Calculations on LiVP2Se6 (space group No. 5) with r2SCAN+rVV10 yield a formation energy from the elements of -0.6 eV atom⁻¹.
Calculations on TiNb2AlB8 (space group P6/mmm) with DFT (r2SCAN) yield a formation energy from the elements of -0.7 eV atom⁻¹.
With r2SCAN+rVV10, we obtain for DyBi (space group Fm-3m) a formation energy from the elements of -1.1 eV atom⁻¹. Experimentally, it has a formation enthalpy of -0.976 eV/atom (NaCl type).
With hybrid DFT (HSE06), we obtain for Sc2Mo3O12 (space group No. 60) a formation energy from the elements of -2.5 eV atom⁻¹.
With DFT (r2SCAN), we obtain for Cs4Au3 (space group No. 220) a formation energy from the elements of -0.3 eV atom⁻¹.
With DFT (r2SCAN), we obtain for SrInAlTe4 (space group No. 23) a formation energy from the elements of -0.9 eV atom⁻¹.
Calculations on KLiTe (space group No. 129) with HSE06+D3 yield a formation energy from the elements of -1.3 eV atom⁻¹.
With rev-vdW-DF2, we obtain for BaPt (space group No. 194) a formation energy from the elements of -0.8 eV atom⁻¹.
Calculations on Ca2Hf7O16 (space group No. 148) with DFT (r2SCAN) yield a formation energy from the elements of -3.7 eV atom⁻¹.
With DFT (r2SCAN), we obtain for LiHgAsO4 (space group No. 5) a formation energy from the elements of -1.3 eV atom⁻¹.
Calculations on CsSnS3 (space group No. 2) with DFT (r2SCAN) yield a formation energy from the elements of -0.9 eV atom⁻¹.
With rev-vdW-DF2, we obtain for CaC (space group No. 12) a formation energy from the elements of -0.1 eV atom⁻¹.
With r2SCAN+U, we obtain for AlPO4 (space group No. 62) a formation energy from the elements of -2.9 eV atom⁻¹. Experiment gives AlPO4 (P3221) a formation enthalpy of -1734 kJ/mol, or -2.995 eV/atom (298.15 K, HF solution calorimetry of Juza et al.).
With DFT (r2SCAN), we obtain for orthorhombic Cu2CdGeSe4 a formation energy from the elements of -0.4 eV atom⁻¹.
With r2SCAN+rVV10, we obtain for LiCdAsO4 (space group No. 63) a formation energy from the elements of -1.7 eV atom⁻¹.
With DFT (r2SCAN), we obtain for Dy2PtSi3 (space group No. 69) a formation energy from the elements of -1.1 eV atom⁻¹.
With DFT (r2SCAN), we obtain for Li3ScBi2 (space group No. 164) a formation energy from the elements of -0.7 eV atom⁻¹.
Calculations on AgBi (space group Pmma) with r2SCAN+rVV10 yield a formation energy from the elements of 0.1 eV atom⁻¹.
With r2SCAN+rVV10, we obtain for Hf2BN (space group No. 63) a formation energy from the elements of -1.4 eV atom⁻¹.
Calculations on Li5GaGe2O8 (space group P21) with DFT (r2SCAN) yield a formation energy from the elements of -2.1 eV atom⁻¹.
With r2SCAN+rVV10, we obtain for Ce3SbAs2 (space group Immm) a formation energy from the elements of -1.6 eV atom⁻¹.
With hybrid DFT (HSE06), we obtain for Na8Tl7Ni8(BF4)F44 (space group No. 1) a formation energy from the elements of -2.3 eV atom⁻¹.
Calculations on Ag16Hg8CoSi7O32 (space group No. 1) with DFT (r2SCAN) yield a formation energy from the elements of -1.1 eV atom⁻¹.
Calculations on TiO (space group No. 189) with DFT (r2SCAN) yield a formation energy from the elements of -2.8 eV atom⁻¹. Measurements on TiO (phase not stated) find a formation enthalpy of -542.7 kJ/mol (298.15 K).
With r2SCAN+U, we obtain for ZnNiGeO4 (space group No. 74) a formation energy from the elements of -1.7 eV atom⁻¹.
Calculations on Sr2Pd3 (space group No. 64) with DFT (r2SCAN) yield a formation energy from the elements of -0.6 eV atom⁻¹.
Calculations on TaAl (space group No. 65) with DFT (r2SCAN) yield a formation energy from the elements of -0.3 eV atom⁻¹. Experiment gives TaAl (phase not stated) a formation enthalpy of -19.2 kcal/mol (298 K).
Calculations on Ba3Mn2IrO9 (space group No. 166) with DFT (r2SCAN) yield a formation energy from the elements of -2.3 eV atom⁻¹.
With PBE0, we obtain for ScMoO4 (space group No. 2) a formation energy from the elements of -2.6 eV atom⁻¹.
Calculations on K2Ca2Si2O7 (space group No. 162) with DFT (r2SCAN) yield a formation energy from the elements of -3.0 eV atom⁻¹.
Calculations on CrTe5 (space group No. 10) with r2SCAN+rVV10 yield a formation energy from the elements of -0.1 eV atom⁻¹.
With r2SCAN+rVV10, we obtain for Ba2SiTe4 (space group P21/m) a formation energy from the elements of -1.3 eV atom⁻¹.